Computed values

PBE gives Zr_i[0] in tetragonal ordered PbZr0.5Ti0.5O3 (I4mm) (30-atom simulation cell, with respect to the elemental phases) a formation energy of 1.09 eV.
PBE gives Li_Nb[0] in rhombohedral ordered LiTa0.5Nb0.5O3 (R3) (40-site supercell) (remark: doubtful: the run may have ended in a false, metastable or unconverged electronic or spin state) a net spin moment of the cell of 0.003 μB and a largest spin moment on one atom of 0.000 μB.
r²SCAN gives S substituting for C in Hf5C2N3 (C2/m) (1 in 6) a density of states within about 0.4 eV of the Fermi level of 0.246 states/eV per atom.
HSE06 predicts that an orthorhombic ordered Cd0.4Hg0.6Se0.2Te0.8(1 0 0) slab (Imm2) (9.1 Å slab) has a calculated band gap of 1.56 eV.
PET-MAD-S 1.6 (machine-learned potential) gives S_W[0] (next to 3 S and 3 Se) in trigonal ordered NbWS2.5Se1.5 (P3m1) (36-atom simulation cell, with respect to the elemental phases) (remark: doubtful: it includes the strain energy of another functional's geometry) a formation energy of 5.73 eV.
PBEsol gives V_N[0] (site 2 of 3) in orthorhombic Ti2CN (Amm2) (24-site supercell) a density of states within about 0.4 eV of the Fermi level of 0.299 states/eV per atom.
r2SCAN0 gives trigonal GaAlNP (P3m1) a calculated widest gap near the Fermi level of 0.872 eV and a calculated gap between filled and empty levels of 0.872 eV.
PBEsol gives beta-PtI2 a volume of 31.5 Å³ per atom.
HSEsol predicts that a zinc-blende Si0.5Ge0.5(1 1 0) slab (3.9 Å layer with hydrogen surface passivation) has an ionization potential of 5.46 eV.
r²SCAN gives hexagonal ThCu2 (P6/mmm) a volume of 19.2 Å³ per atom. Experiment gives it a volume of 19.29 Å³/atom (diffraction).
r²SCAN predicts that the (101) surface of CuAl2-type CrSb2 (I4/mcm) (10.8 Å film) has a net magnetic moment of 1.04 μB per atom.
r²SCAN predicts that V_In[0] in rhombohedral ordered Sc0.5In0.5N (R-3m) (28-atom simulation cell, with respect to the elemental phases) (remark: doubtful: it includes the strain energy of another functional's geometry) has a formation energy of 5.20 eV.
PBE gives the (110) surface of B2 ScRu (Pm-3m) (13.6 Å film) a surface energy of 1.85 J/m².
PBE gives hexagonal Li3P a formation energy of -0.72 eV per atom.
PBEsol gives a monoclinic Fe4Co(1 0 0) slab (C2/m) (6.9 Å slab) (remark: doubtful) a surface energy of 3.59 J/m².
PBEsol predicts that a (11-20) film of CdGeN2 (about 8 Å thick (on the ordered crystal's own axes), with Zn for the outermost Cd) has a mean distance to the nearest neighbour of 1.892 Å, a height between the outermost atoms of 7.026 Å and a distance from a replaced site to the nearest atom of the rest of the film of 1.942 Å.
PBE gives a ferroelectric orthorhombic HfO2(0 1 0) slab (15.2 Å slab) a surface energy of 1.80 J/m².
PET-OMAD-S+D3(BJ) (machine-learned potential) predicts that an atomically thin sheet of monoclinic SiS2 (P2_1/c) (3 ML) has a cleavage energy of 0.38 J/m².
r2SCAN+D3(BJ) gives VMo3Te2S6 (Pm) a density of 5.478 g/cm³, a mean distance to the nearest neighbour of 2.436 Å, a lattice constant a of 5.950 Å, a lattice constant b of 3.220 Å, a lattice constant c of 12.66 Å and a β of the conventional cell of 100.7 °.
PBEsol predicts that a monoclinic Ni3Sn4(1 1 0) slab (C2/m) (3.8 Å slab) has a work function of 4.44 eV.
RPBE predicts that the (010) surface of TiNbO4 (Cmmm) (10.1 Å film) has a density of states within about 0.2 eV of the Fermi level of 0.577 states/eV per atom.
LDA predicts that Fe_Co in tetragonal YCoGa5 (P4/mmm) (sublattice concentration 1/4) has a density of states within about 0.4 eV of the Fermi level of 0.365 states/eV per atom.
PBE gives orthorhombic TaNb2CN2 (Immm) a formation energy of -0.90 eV per atom.
HSE06@PBE gives an orthorhombic HfSnS4(1 1 0) slab (Imma) (10.2 Å slab) a calculated smallest direct gap of 1.981 eV.